compound; space group; system; measured; theory; remark; result
C6H4S4; P2_1/c; -; -; HISS; doubtful; electron effective mass m* 1.25 m0
SnSiGeO6; P1; +1.6% biaxial strain in the (010) plane; -; r2SCAN; -; "E_strain 0.890 meV atom⁻¹; average in-plane stress (σ_xx + σ_yy)/2 (tensile > 0) 0.896 GPa"
Hf4Fe3Rh; Pmmm; -; -; SevenNet-l3i5 (machine-learned potential); -; formation enthalpy -0.5 eV atom⁻¹
Sc2ZnO; R-3m; fixed MgSc2O cell; -; PBEsol; -; Debye temperature (elastic) 369.0 K
Mg2ZrTiO6; R3; +3% biaxial strain in the (11-20) plane; -; HSE06; -; "calculated direct gap E_g,dir 5.317 eV; median optical transition energy E_med 9.036 eV"
YPb2SbO6; Fm-3m; fixed Ba2YSbO6 cell; -; G0W0+BSE; -; median optical transition energy E_med 4.774 eV
InZnPTe; R3m; -; -; RPA@r²SCAN; doubtful: it includes the strain energy of another functional's geometry; formation enthalpy -0.4 eV atom⁻¹
Sr3Ga2As4; C2/c; +0.8% biaxial strain in the (100) plane; unstrained Sr3Ga2As4 (C2/c): density = 4.847 g/cm³ (single crystal, 200 K, calculated from X-ray cell); HSE06; -; "length of lattice vector a 13.50 Å; length of lattice vector b 10.61 Å; lattice parameter c 6.883 Å; density 4.732 g cm⁻³; mean nearest-neighbour distance 2.693 Å; shortest Ga–neighbor distance in the first coordination shell 2.478 Å"
Nb3Ru4In; R-3m; -; -; vdW-DF3-opt2; -; calculated E_gap 0.0 eV
Cu2SrO3; Pmmn; -1% uniaxial deformation along [001]; -; BLYP; -; "mean density of states in a window of roughly ±0.4 eV centred on E_F 0.335 states/eV per atom; E_strain 0.410 meV atom⁻¹; uniaxial tensile stress (negative in compression) -0.973 GPa"
GaZn4Pt2Si; P-62m; -; -; PET-MAD-S 1.6 (machine-learned potential); -; V/N 15 A^3/atom
Zn2Pb3S5; I-4m2; -; -; MS-PBEl; -; orientationally averaged effective hole mass (harmonic average) 0.738 m0
TiCrFe2Ir2Al2; P-4m2; -; -; PBEsol; not the ground state; V/N 13 A^3/atom
akimotoite (MgSiO3); -; -3% uniaxial deformation along [1-100]; "unstrained MgSiO3 (R-3): a = 4.729, c = 13.559 Å (diffraction); unstrained MgSiO3 (ilmenite, R-3): density = 3.81 g/cm³"; HSE06; -; "lattice parameter c 13.62 Å; density 3.879 g cm⁻³; mean nearest-neighbour distance 1.795 Å; shortest Mg–neighbor distance in the first coordination shell 1.969 Å; first-shell Mg bond distance (max.) 2.191 Å; average transverse strain 0.754 %"
Ga3NbTi4; I4/mmm; -; -; LAK; -; "optical reflectance for 589 nm light 55.09 %; index of refraction n for 589 nm light 3.562; k at 589 nm 3.303; index of refraction n for 193 nm light 1.455; k at 193 nm 2.357"
CO2; P4_2/mnm; external pressure of 1.5 GPa; -; HSE06+D3; doubtful: two programs disagree under rVV10; orientationally averaged effective hole mass (harmonic average) 2.470 m0